Simulation summary

Formula; Symmetry; System; Theory; Remark; Result; experimental value
CrV (111) surface; Fd-3m; t_film = 16.6 Å; HSE; -; theoretical band gap Eg 0.00 eV; -
Mn2FeNi; I-4m2; -; GGA-PBEsol; doubtful; magnetic moment per atom 0.50 μB per atom; -
Cu3Au-type SnNi3; -; -; r²SCAN; -; unit cell dimension a 3.688 angstrom; a = 3.734 Å (single crystal, single-crystal X-ray diffraction)
Rh2ZnIn5; P42/m; neutral In vacancy (2-fold site), 32-atom cell, from the pure elements; r²SCAN; -; defect formation energy 1.35 eV; -
gurimite (barium orthovanadate); -; -; GW (G0W0@PBE); -; "theoretical largest Eg near the Fermi energy 6.306 eV; theoretical HOMO-LUMO energy gap ΔEHL 6.306 eV"; band gap = 3.8 eV (powder, diffuse reflectance)
SnTiS4; P-3m1; v_S^{0} center (site 1 of 4), supercell of 36 atoms; r2SCAN+D3(BJ); -; "avg. 1NN radial relaxation around the defect (+ outward, − inward) 0.355 angstrom; max. displacement of host atoms 0.375 angstrom"; -
Ta3Cu2; I4/mmm; -; DFT-LDA; -; density of states N(E) averaged over approximately EF ± 0.4 eV 0.578 states/eV per atom; -
Pb2AlTi5 (101) surface; I4/mcm; t_film = 11.6 Å; HSE; doubtful: it includes the strain energy of another functional's geometry; surface energy γ 1.63 J/m^2; -
Ga6InSb7; Cm; v_Sb^{0} center (site 7 of 7), relative to the pure elements, supercell of 42 atoms; r²SCAN; doubtful; defect formation energy 3.21 eV; -
SrCaGa4; F-43m; Na substituting for Sr, 25% Na; r2SCAN+rVV10; -; density of states N(E) averaged over approximately EF ± 0.4 eV 0.419 states/eV per atom; -
Hf2ZrSnS8; Pm; -; PET-OMAD-S+D3(BJ) (machine-learned potential); without LO-TO splitting; highest optical phonon frequency at Γ 335 1/cm; -
Ir2HfMg (110) surface; P4/mmm; t_film = 9.1 Å; DFT-LDA; -; WF 4.38 eV; -